Compound & Space group & System & measured & Method & Remark & Refractive index & Birefringence \\
\hline
spinel Cr$_2$CdO$_4$ & - & on the r2SCAN+rVV10 structure & - & hybrid DFT (HSE06) & on the structure from r²SCAN+rVV10, of the electrons alone, at long wavelengths & 2.11 & 0.000 \\
orthorhombic FeHoO$_3$ & Pnma, No. 62 & - & size of the birefringence = 0.042 (orthorhombic perovskite, at 633 nm) & revPBE+D3 & of the electrons alone, at long wavelengths & 3.36 & 0.215 \\
cubic MnRbF$_3$ & - & - & refractive index = 1.459 & DFT (LDA) & of the electrons alone, at long wavelengths & 1.74 & 0.000 \\
Sr5Nb4O15 & P-3c1 & on the r2SCAN+rVV10 structure & - & DFT (r2SCAN) & of the electrons alone, at long wavelengths & 2.12 & 0.139 \\
Sr(NO3)2 & Pa-3 & on the r2SCAN structure & refractive index = 1.588 (single crystal, at 589 nm, 298 K) & r2SCAN with independent particles and HSE06's gap, at long wavelengths & - & 1.64 & 0.000 \\
perovskite KMgF3 & Pm-3m & - & refractive index = 1.404 (powder, at 589 nm, grain immersion) & HSEsol & of the electrons alone, at long wavelengths & 1.42 & 0.000 \\
orthorhombic BiCu$_3$O$_8$Se$_2$Cl & Pmmn, No. 59 & on the r2SCAN+rVV10 structure & - & DFT-PBEsol & on the structure from r²SCAN+rVV10, of the electrons alone, at long wavelengths & 2.54 & 0.370 \\
high-temperature monoclinic MoBi$_2$O$_6$ & - & - & - & DFT-PBE & of the electrons alone, at long wavelengths & 2.32 & 0.0298 \\
hexagonal MnBaO$_3$ & P6$_3$mc, No. 186 & on the r2SCAN structure & - & hybrid DFT (HSE06) & on the structure from r²SCAN, of the electrons alone, at long wavelengths & 2.13 & 0.481 \\
rock-salt SrS & Fm$\bar{3}$m, No. 225 & on the r2SCAN+rVV10 structure & refractive index = 2.107 (B1, at 589 nm) & hybrid DFT (HSE06) & on the structure from r²SCAN+rVV10, of the electrons alone, at long wavelengths & 2.05 & 0.000 \\
NaV2O5 & Pmmn & - & - & DFT-PBEsol & of the electrons alone, at long wavelengths & 2.82 & 1.33 \\
orthorhombic Nb$_2$MgO$_6$ & Pbcn, No. 60 & - & - & DFT-PBE & of the electrons alone, at long wavelengths & 2.20 & 0.219 \\
alpha-Mo$_3$Bi$_2$O$_{12}$ & - & - & - & revPBE+D3 & D3 may have made this false; it relaxed far from the starting structure; of the electrons alone, at long wavelengths & 2.30 & 0.129 \\
trigonal N$_6$H$_{24}$Sb$_4$S$_3$O$_{12}$F$_{12}$ & P3, No. 143 & - & - & DFT-PBEsol & of the electrons alone, at long wavelengths & 1.63 & 0.0206 \\
fluorite CdF$_2$ & Fm$\bar{3}$m, No. 225 & on the r2SCAN structure & refractive index = 1.5726 (at 632.8 nm) & r2SCAN with independent particles and HSE06's gap, at 589 nm & - & 1.60 & 0.000 \\
wurtzite InN & P63mc & on the r2SCAN structure & refractive index = 2.9 & hybrid DFT (HSE06) & on the structure from r²SCAN, of the electrons alone, at long wavelengths & 2.70 & 0.0378 \\
orthorhombic ZnBi$_2$B$_2$O$_7$ & Pba2, No. 32 & on the r2SCAN structure & - & r2SCAN with independent particles and HSE06's gap, at long wavelengths & - & 2.04 & 0.0394 \\
β-Mg$_2$Si & - & on the r2SCAN structure & refractive index = 3.65 & r2SCAN with independent particles and r2SCAN's gap, at 589 nm & - & 4.84 & 0.000 \\
zinc-blende AlP & - & - & refractive index = 2.97 (at the band-gap photon energy) & hybrid DFT (HSE06) & of the electrons alone, at long wavelengths & 2.69 & 0.000 \\
β-Ga$_2$O$_3$ & - & - & refractive index = 1.84 (single crystal, at 980 nm, lower of two values) & DFT (LDA) & of the electrons alone, at long wavelengths & 2.02 & 0.0270 \\
orthorhombic ScPrO$_3$ & Pnma, No. 62 & - & ScPrO3 (Pnma): refractive index = 2.2 (film, ellipsometry at 400 nm) & DFT-PBEsol & of the electrons alone, at long wavelengths & 2.24 & 0.0596 \\
cubic WCoBa$_2$O$_6$ & Fm$\bar{3}$m, No. 225 & on the r2SCAN+D3 structure & - & hybrid DFT (HSE06) & on the structure from r²SCAN+D3, of the electrons alone, at long wavelengths & 2.14 & 0.000 \\
Al$_2$MgO$_4$ spinel & - & - & refractive index = 1.723 (spinel, at 589 nm, synthetic) & DFT (LDA) & of the electrons alone, at long wavelengths & 1.75 & 0.000 \\
orthorhombic Bi$_2$S$_3$ & - & on the r2SCAN+D4 structure & - & DFT (r2SCAN) & of the electrons alone, at long wavelengths & 3.41 & 0.562 \\
chalcopyrite ZnSiP$_2$ & I$\bar{4}$2d, No. 122 & - & refractive index = 3.06 (at 900 nm, in the basal plane, 300 K), size of the birefringence = 0.007 (at 2066 nm, 300 K) & DFT-PBEsol & of the electrons alone, at long wavelengths & 3.29 & 0.0212 \\
SmAlO3 & Pnma & - & - & revPBE & of the electrons alone, at long wavelengths & 2.08 & 0.0405 \\
delafossite AlCuO$_2$ & R$\bar{3}$m, No. 166 & - & - & r2SCANh & of the electrons alone, at long wavelengths & 2.20 & 0.319 \\
cubic BeTe & F$\bar{4}$3m, No. 216 & on the r2SCAN structure & refractive index = 2.65 (at 589 nm) & r2SCAN with spin-orbit coupling, by independent particles and with the shift to HSE06's gap, at long wavelengths & - & 2.59 & 0.000 \\
chalcopyrite AgGaS2 & I-42d & - & refractive index = 2.4 (chalcopyrite, mid-infrared), size of the birefringence = 0.053 (single crystal, negative (ne < no)) & PBE0 & of the electrons alone, at long wavelengths & 2.37 & 0.0503 \\
tetragonal PbO & P4/nmm, No. 129 & - & refractive index = 2.61 (litharge, average index, visible), size of the birefringence = 0.13 (litharge, at 671 nm, ordinary minus extraordinary index, Li light) & HSE06+D3 & of the electrons alone, at long wavelengths & 2.43 & 0.110 \\
LiF & Fm-3m & - & refractive index = 1.4 (approximate) & DFT (r2SCAN) & of the electrons alone, at long wavelengths & 1.41 & 0.000 \\
KTaO3 & Pm-3m & on the r2SCAN structure & refractive index = 2.2256 (single crystal, at 633 nm, refractive index at 1539 nm) & r2SCAN with independent particles and G0W0's gap, at 589 nm & - & 2.13 & 0.000 \\